We ran PBEsol on KNaTeBr$_{6}$ in P312, No. 149 (under uniaxial strain of +1% in the [11-20] direction, other dimensions fixed) (remark: without LO-TO splitting) and found that its highest optical phonon frequency at Γ is 197 cm-1. When Al$_{2}$Se$_{5}$ in I4/m, No. 87 (biaxially strained by -0.5% in the (001) plane) is calculated with WC, the calculated minimum direct band gap is 1.779 eV. When Ti$_{4}$Pt$_{4}$Pb$_{3}$Si in Pmm2, No. 25 is calculated with r²SCAN, the atomic volume is 19.7 Å^3/atom. When Ca$_{3}$Zn$_{2}$Ga in P4/mmm, No. 123 (biaxially strained by -0.5% in the (100) plane) is calculated with PET-OMAD-S (machine-learned potential) (remark: without LO-TO splitting), the highest optical phonon frequency at Γ is 180 cm-1. We ran WC on Cd$_{2}$SnPbBi$_{4}$ in I-4, No. 82 and found that its density of states N(E) averaged over approximately E$_{F}$ ± 0.4 eV is 0.241 states/eV per atom. We ran PBEsol on CsCdP in P6$_{3}$/mmc, No. 194 and found that its calculated band gap is 0.35 eV. We ran HSE06 on ZrTiGe$_{2}$O$_{8}$ in I-4, No. 82 and found that its calculated band gap is 4.34 eV. We ran PET-OMAD-S (machine-learned potential) on germanium carbide in Iba2, No. 45 and found that its atomic volume is 11.5 Å^3/atom. We ran PBEsol on Ti$_{6}$MoW$_{3}$Al$_{2}$ in I4mm, No. 107 and found that its calculated band gap is 0.00 eV. When Ta2Zr3VN6 in P-6m2 is calculated with PBEsol, the lowest q = 0 optical phonon frequency ν$_{opt}$ (minus sign if imaginary) is 49.29 cm-1, the phonon-induced electrical resistivity parallel to the basal plane at room temperature is 62.65 μΩ-cm, the phonon contribution to the c-axis resistivity at room temperature is 66.87 μΩ-cm, the electron-phonon coupling parameter is 0.474 and the electron mean free path at room temperature is 3.228 nm. We ran PET-OMat-S+D3(BJ) (machine-learned potential) on SrAl$_{2}$S$_{2}$Se$_{2}$ in Cccm, No. 66 and found that its Voigt–Reuss–Hill shear modulus is 23.41 GPa, its polycrystalline Young's modulus (Hill) is 58.05 GPa, its highest Gamma-point phonon wavenumber of the calculated cell is 479.6 cm-1, its ν$_{H}$ is 0.240, its polycrystalline longitudinal sound velocity is 4.412 km/s and its v$_{t}$ (polycrystal) is 2.582 km/s. When BeZn4S5 in I-4m2 (+1.2% biaxial strain in the (001) plane) is calculated with HISS, the calculated band gap is 4.30 eV. We ran r²SCAN+D3(BJ)-ATM on La$_{2}$GaSbTe$_{6}$ in Cm, No. 8 and found that its atomic volume is 37.0 Å^3/atom. When OsBiSb in Pmn2$_{1}$, No. 31 is calculated with r²SCAN (remark: without LO-TO splitting), the highest optical phonon frequency at Γ is 221 cm-1. When Ba$_{4}$Tl$_{3}$InBi$_{4}$ in Cm, No. 8 (keeping the Ba$_{4}$Tl$_{3}$InSb$_{4}$ lattice) is calculated with r²SCAN (remark: doubtful), the average ε$_{∞}$ is 14.36 and the static refractive index n(0) averaged over directions is 3.789. When HgSb$_{2}$Se$_{2}$Cl$_{2}$ in C2/m, No. 12 is calculated with HSE06, the calculated minimum direct band gap is 1.450 eV. We ran HSE06 on ordered AlAs$_{0.4}$P$_{0.6}$ in R3m, No. 160 (biaxially strained by +1.5% in the (0001) plane) and found that its calculated minimum direct band gap is 2.844 eV, its strain-induced change in total energy is 5.530 meV atom⁻¹ and its average in-plane normal stress (+ tensile, − compressive) is 2.696 GPa. When alpha-TeO2 in P41212 (+2.4% uniaxial strain along [100], other dimensions held) is calculated with AM05, the calculated minimum direct band gap is 2.925 eV. As measured, unstrained TeO2 (alpha-TeO2 (paratellurite), P41212) has a smallest direct gap of 3.79 eV (powder, diffuse reflectance spectroscopy). When RbCdYBr5Cl in P1 is calculated with PBEsol, the B$_{0}$ is 12 GPa. When LiNCO in R-3, No. 148 is calculated with CAM-B3LYP, the calculated band gap is 9.50 eV. When Cd$_{3}$Ga$_{3}$Sb$_{3}$SeS$_{2}$ in Cm, No. 8 is calculated with PBEsol, the atomic volume is 27.2 Å^3/atom. We ran LDA on Ag$_{2}$AlAsS$_{4}$ in P1, No. 1 and found that its hole effective mass (harmonic mean over directions) is 0.962 m_0. We ran PBEsol on ordered Zr$_{0.5}$Ti$_{0.5}$Sb in R-3m, No. 166 and found that its C$_{13}$ is 85.75 GPa, its C$_{33}$ is 125.3 GPa, its C$_{44}$ is 79.65 GPa, its directionally averaged bare plasma frequency is 3.948 eV, its free-carrier plasma energy in the ab plane is 3.853 eV and its unscreened plasma frequency along c is 4.130 eV. We ran HSE06 on Ba$_{2}$RuRhGe$_{2}$ in P-4m2, No. 115 (uniaxial strain ∥ [100]: +0.5%) and found that its calculated band gap is 0.00 eV. We ran HSE06 on B$_{2}$Al$_{2}$NAsP$_{2}$ in C2, No. 5 and found that its highest Gamma-point phonon wavenumber of the calculated cell is 833.7 cm-1 and its ΔH$_{mix}$ relative to B$_{2}$Al$_{2}$NP$_{3}$ (C2) and B$_{2}$Al$_{2}$NAs$_{3}$ (C2) is -19.08 meV atom⁻¹. When GeBi$_{2}$Te$_{4}$ in R-3m, No. 166 (uniaxial strain ∥ [1-100]: -3.6%) is calculated with rVV10, the calculated band gap is 0.39 eV. Experiment gives unstrained GeBi2Te4 (R-3m) a band gap of 0.18 eV. When BaRaCaSO$_{6}$ in F-43m, No. 216 is calculated with vdW-DF2, the lowest q = 0 optical phonon frequency ν$_{opt}$ (minus sign if imaginary) is 113.0 cm-1. When HfV$_{2}$Al$_{4}$ in I4/mmm, No. 139 (keeping the HfV$_{2}$Ga$_{4}$ lattice) is calculated with PET-OMAD-S (machine-learned potential) (remark: without LO-TO splitting), the highest optical phonon frequency at Γ is 442 cm-1. We ran LDA on SrMgZn$_{2}$Ge$_{2}$ in P-3m1, No. 164 (biaxially strained by -2.4% in the (0001) plane) and found that its calculated band gap is 0.00 eV. We ran LDA on GeTaSi2C3Sn in Cm and found that its density of states N(E) averaged over approximately E$_{F}$ ± 0.2 eV is 0.363 states/eV per atom. When Zr$_{2}$AgGa in Fm-3m, No. 225 is calculated with LDA (remark: doubtful: it includes the strain energy of another functional's geometry), the ΔE$_{f}$ is -0.32 eV per atom. We ran PBEsol on HgZn3S4 in P3m1 and found that its atomic volume is 20.6 Å^3/atom.